First-principles data

Within PBE, the (11-20) surface of CuPt-ordered InGaAs2 (space group R3m) (8.3 Å film) is found to have an ionization potential of 4.8 eV.

The (001) surface of YGaO3 (space group C2/m) (6.0 Å film) was studied in PBEsol, where its ionization potential equals 6.4 eV.

Within PBE, delta′-Ti2N is found to have a formation energy of -1.3 eV per atom. When Ti2N (P42/mnm) is measured, the formation enthalpy is -397.4 kJ/mol, or -1.373 eV/atom (handbook value quoted as experimental).

The (100) facet of YAP (AlYO3) (film thickness 5.3 Å) was studied in PBEsol, where its EA equals 2.5 eV.

Cu(110) surface (film thickness 8.8 Å) was studied in LDA (remark: doubtful: it includes the strain energy of another functional's geometry), where its surface formation energy equals 2.3 J/m2. Experimentally, Cu (Fm-3m) has a mean surface energy of 1.78 J/m².

Within HSE06@PBE, rock-salt CaSe(001) surface (film thickness 11.9 Å) is found to have an EA of 2.0 eV. Measurements on CaSe (Fm-3m) find an electron affinity of 2.32 eV (temperature dependence of conductivity and thermionic emission).

Within r2SCAN, the neutral Ag vacancy in AgNb3 (space group P2/m, no. 10) (32-atom host supercell, Nb-rich regime) is found to have an E_f of 2.3 eV.

Within r2SCAN, an As-on-Ge substitution in ordered RuGe0.25Si0.75 (space group R3, no. 146) (1 out of 4) is found to have an a of 6.700 angstrom, a unit cell dimension c of 8.284 angstrom, an average of the 13 shortest interatomic distances from the doping site of 2.761 angstrom and a relative change in volume per atom of 0.351 %.